| Formula | Space group | Case | Method | Remark | Result | experiment |
|---|---|---|---|---|---|---|
| tetragonal CdTe | P42/mnm, tetragonal | - | HSE | - | theoretical lowest direct band-gap energy E_dir 1.630 eV | CdTe (sphalerite, F-43m): band gap = 1.5 eV (at Γ) |
| α-N | Pa-3, cubic | - | HSE06+D3 | - | theoretical lowest direct band-gap energy E_dir 9.606 eV; energy per atom referenced to the Immm structure -3.99 meV atom⁻¹ | N2 (Pa-3): optical gap = 8.5 eV (film, 6 K, VUV absorption) |
| tetragonal AgGa2AsSe2 | I-4m2, tetragonal | - | PBE0 | - | theoretical lowest direct band-gap energy E_dir 1.516 eV | - |
| rhombohedral ordered Ge0.5Si0.5C | R3m, rhombohedral | under 15 GPa pressure | LDA | doubtful: the gap is so narrow that the bands may be crossed or inverted | theoretical lowest direct band-gap energy E_dir 1.884 eV | - |
| BaPdTe | P-6m2 | - | HSE | doubtful | theoretical lowest direct band-gap energy E_dir 1.141 eV | - |
| GaAl3As4 | Amm2 | - | LDA (VWN) | - | theoretical lowest direct band-gap energy E_dir 0.968 eV | Ga0.25Al0.75As (alloy, F-43m): smallest direct gap = 2.42 eV (300 K, Schottky barrier photoresponse) |
| orthorhombic Ca2HgF6 | Immm, orthorhombic | biaxially strained by +1.2% in the (001) plane | DD-RSH-CAM | - | theoretical lowest direct band-gap energy E_dir 8.708 eV | - |
| full-Heusler TaFe2Al | Fm-3m | at 8 GPa | HSE | - | theoretical lowest direct band-gap energy E_dir 1.825 eV | - |
| trigonal Mg4SnSiO8 | P3m1, trigonal | - | RS-DDH | - | theoretical lowest direct band-gap energy E_dir 6.262 eV | - |
| tetragonal CaHgZn2Te4 | I-4, tetragonal | - | r²SCAN | - | theoretical lowest direct band-gap energy E_dir 1.104 eV | - |
| CuC2NH2Br | P-1 | +2.4% biaxial strain in the (010) plane | DSH+SOC | - | theoretical lowest direct band-gap energy E_dir 3.910 eV | - |
| monoclinic ScBrI2 | C2/m, monoclinic | - | LDA | - | theoretical lowest direct band-gap energy E_dir 1.061 eV | - |